Simulation summary

InNb6N3 (space group P63/mmc), spin-orbit: if heavy; linear response in r²SCAN; electron-phonon coupling strength 0.81
Li2BC (space group R3m, #160), spin-orbit: if heavy; linear response in r²SCAN; electron-phonon coupling strength 0.28
BeNbTe (space group Cmcm); linear response in r²SCAN; electron-phonon coupling strength 0.77
CaC7 (space group Cmmm, #65), spin-orbit: if heavy; linear response in r²SCAN; electron-phonon coupling strength 1.04
ZrNb7 (space group R-3m, #166); linear response in r²SCAN; electron-phonon coupling strength 2.12
ZrNb2C3 (space group C2/m, #12); linear response in r²SCAN; electron-phonon coupling strength 0.72
ZrNbC2 (space group P4/nmm, #129); linear response in PBEsol; electron-phonon coupling strength 0.78
RuGe (space group Pnma), spin-orbit: if heavy; linear response in r²SCAN; electron-phonon coupling strength 0.40
LaPdSi3 (space group I4mm, #107); linear response in PBEsol; electron-phonon coupling strength 0.39 [experimental value: electron–phonon coupling constant 0.51 (polycrystal, by McMillan's formula, from Tc and Debye temperature)]
Ba4LaO5 (space group I4); linear response in r²SCAN; electron-phonon coupling strength 0.33
ScPtAl2 (space group Cmcm, #63); linear response in r²SCAN; electron-phonon coupling strength 0.32
AlTi3Nb2N3 (space group P4/mmm, #123), spin-orbit: if heavy; linear response in r²SCAN; electron-phonon coupling strength 0.60
LiCu (space group R-3m, #166), spin-orbit: if heavy; linear response in r²SCAN; electron-phonon coupling strength 0.41
LiAg2Ge (space group Fm-3m, #225), spin-orbit: if heavy; linear response in r²SCAN; electron-phonon coupling strength 0.52
Be3Ti4N6 (space group R3m); linear response in PBEsol; electron-phonon coupling strength 0.48
NaIn4Se5 (space group I4/m, #87); linear response in r²SCAN; electron-phonon coupling strength 1.01